Calculated properties

Mg2SeTe in No. 156
functional: DFT-PBEsol
cell volume per atom: 29.6 Å^3/atom

Rb2RuO2Cl4 in No. 139
functional: DFT (LDA)
cell volume per atom: 22.8 Å^3/atom

As2SO in P-1
functional: rVV10
cell volume per atom: 21.2 Å^3/atom

Hf3NbC4 in No. 123
functional: DFT-r2SCAN
cell volume per atom: 12.1 Å^3/atom

ZnSnTe2 in No. 166
functional: PET-OMAD-S (machine-learned potential)
cell volume per atom: 26.4 Å^3/atom

InGaAl2P2Sb2 in No. 3
functional: MACE-MPA-0 (machine-learned potential)
cell volume per atom: 26.3 Å^3/atom

CrB-type YSi, +0.8% strain applied along the [100] axis
functional: DFT-HSE06
cell volume per atom: 21.6 Å^3/atom

NbCoIrSi2 in No. 119
functional: HSE12
cell volume per atom: 13.6 Å^3/atom

SrCaSSe in No. 160
functional: PET-OMat-S+D3(BJ) (machine-learned potential)
cell volume per atom: 26.1 Å^3/atom

rhombohedral Sb
functional: DFT (LDA)
cell volume per atom: 29.7 Å^3/atom
measured: volume 29.96 Å³/atom (4 K, diffraction)

CsKPdI3Cl in No. 6
functional: DFT-PBEsol
cell volume per atom: 40.8 Å^3/atom

ScHfGa6 in P4/mmm
functional: SOGGA
cell volume per atom: 16.3 Å^3/atom